Fe₄SnW₂Zn [No. 166], ferromagnetic by PBE → atomic volume 13.4 A^3/atom
PbCdGeS4 [I-4] by PBEsol → atomic volume 27.2 A^3/atom
LaHfNO2 [Pmma] by r²SCAN → atomic volume 14.0 A^3/atom
ordered In₀.₅Ga₀.₅AlO₃ [No. 8], +3% (100) biaxial strain by PBE → atomic volume 11.5 A^3/atom
ordered In₁.₅Al₀.₅O₃ [No. 8] by MACE-MPA-0 (machine-learned potential) → atomic volume 12.5 A^3/atom
CuO [F-43m] by MACE-MPA-0 (machine-learned potential) → atomic volume 11.6 A^3/atom; vs measured: CuO (C2/c): volume 10.13 Å³/atom (diffraction)
AgCaF₆Mn [No. 15] by PBE+U → atomic volume 15.0 A^3/atom
inverse Heusler CoSiTi₂, +1% (001) biaxial strain by PBE → atomic volume 13.8 A^3/atom
Ag2PdAl [P3m1], at 2.5 GPa by BLYP → atomic volume 17.5 A^3/atom
Ga8As7P [P3m1], -0.8% biaxial strain in the (0001) plane by PET-MAD-S 1.6+D3(BJ) (machine-learned potential) → atomic volume 21.9 A^3/atom
AsIn₄N₃ [No. 25], at 10 gigapascals by PBEsol → atomic volume 16.6 A^3/atom
Ta2InSnS4 [P-6m2], +0.75% uniaxial strain along [0001] by PET-OMat-S (machine-learned potential) → atomic volume 21.6 A^3/atom
β-Ga2O3 [C2/m], +2% biaxial strain in the (100) plane by GFN1-xTB (tight binding) → atomic volume 11.4 A^3/atom; vs measured: unstrained Ga2O3 (C2/m): volume 10.44 Å³/atom (273 K, diffraction)
AsIMg₂ [No. 160], +1.5% (0001) biaxial strain by LDA → atomic volume 31.1 A^3/atom
ordered Sn₁.₅Si₁.₅N₄ [No. 6] by r²SCAN → atomic volume 13.3 A^3/atom
C₂Si₂SnTi [No. 156], at 8 gigapascals by MACE-MPA-0 (machine-learned potential) → atomic volume 13.2 A^3/atom
lonsdaleite-type Sn by PBE+D3(BJ) → atomic volume 35.3 A^3/atom; vs measured: Sn (I41/amd): volume 27.06 Å³/atom (298 K, diffraction)
Fe5Ni3 [Cmmm] by SevenNet-0 (machine-learned potential) → atomic volume 11.4 A^3/atom
CoMn [No. 221], -3% (111) biaxial strain by MEAM (force field) → atomic volume 11.0 A^3/atom
ordered Ga₂.₅Al₀.₅NP₂ [No. 8], -3% [010] uniaxial strain by PBEsol → atomic volume 16.6 A^3/atom
Al₂As₂GaSb [No. 8] by PBE → atomic volume 25.6 A^3/atom
ordered LiCl₀.₈Br₀.₂ [No. 139], at 4 gigapascals by PW91 → atomic volume 16.1 A^3/atom
C₂Ge₂Pb₃Sn [No. 156] by PET-OMAD-S (machine-learned potential) → atomic volume 22.7 A^3/atom
ordered AlP₀.₅As₀.₂₅Sb₀.₂₅ [No. 25], -2% (010) biaxial strain by GFN1-xTB (tight binding) → atomic volume 21.7 A^3/atom